MgCu2S2 in I4/mmm by PET-OMat-S (machine-learned potential) -> atomic volume 15.8 Å^3/atom
layered LiRhO2 in R-3m, +1.6% uniaxial strain along [11-20], other dimensions held by PET-OMat-S (machine-learned potential) (remark: without LO-TO splitting) -> top zone-centre optical mode 491 cm-1
ordered ScAl0.5In2.5 in I4/mmm by PBEsol -> ρ 6.771 g/cm^3, average nearest-neighbor distance 3.105 Å, length of lattice vector a 6.209 Å, unit cell dimension c 8.789 Å, mean nearest-neighbour (NN) distance of aluminum for a coordination number of 12 3.106 Å, mean nearest-neighbour (NN) distance of indium for a coordination number of 12 3.106 Å
hcp Cd by LDA -> electronic DOS in a window of about ±0.2 eV centered on the Fermi energy 0.222 states/eV per atom, Fermi velocity averaged over the Fermi surface 14.07 10⁵ m/s, Drude ħω_p (rms average over x, y and z) 7.997 eV, unscreened plasma energy in the basal plane 7.785 eV, intraband plasma frequency ω_p (E ∥ c) 8.405 eV, (ρλ)_avg over directions 12.11 10⁻¹⁶ Ω m²
ordered In0.5Ga0.5N in R3m by PET-OMat-S (machine-learned potential) -> enthalpy of formation -0.17 eV per atom
ScAuGe in F-43m by PBEsol -> ρ 8.786 g/cm^3, average nearest-neighbor distance 2.683 Å, length of lattice vector a 6.195 Å, avg. NN distance at the Ge site (4 neighbors) 2.683 Å
TaW2N3 in P-62m by PBEsol -> elastic tensor component C44 150.9 GPa, Drude ħω_p (rms average over x, y and z) 6.382 eV, unscreened plasma energy in the basal plane 6.303 eV, intraband plasma frequency ω_p (E ∥ c) 6.536 eV, (ρλ)_avg over directions 7.558 10⁻¹⁶ Ω m², (ρλ)_ab 7.770 10⁻¹⁶ Ω m²
HInO2 in Pmn21 by PBE -> atomic volume 10.4 Å^3/atom; vs experiment: volume = 9.80 Å³/atom (diffraction)
Sc4Cu3Au in Im-3m by r2SCAN -> ρ 6.646 g/cm^3, average nearest-neighbor distance 2.845 Å, length of lattice vector a 6.570 Å, mean nearest-neighbour (NN) distance of gold for a coordination number of 8 2.845 Å, mean nearest-neighbour (NN) distance of copper for a coordination number of 8 2.845 Å
α-NiS in P63/mmc by RPBE -> electronic DOS in a window of about ±0.2 eV centered on the Fermi energy 0.691 states/eV per atom
alpha′-Ag3In in Pm-3m, -1.5% biaxial strain in the (001) plane by r2SCAN (remark: doubtful: the k-mesh, or the interpolation on it, may be too coarse) -> lowest zone-center optical phonon frequency (negative if imaginary) 83.02 cm-1
hexagonal diamond Si, +1% uniaxial strain along [11-20] by MS2 -> strain energy per atom 1.115 meV per atom, uniaxial stress (tension positive) 1.829 GPa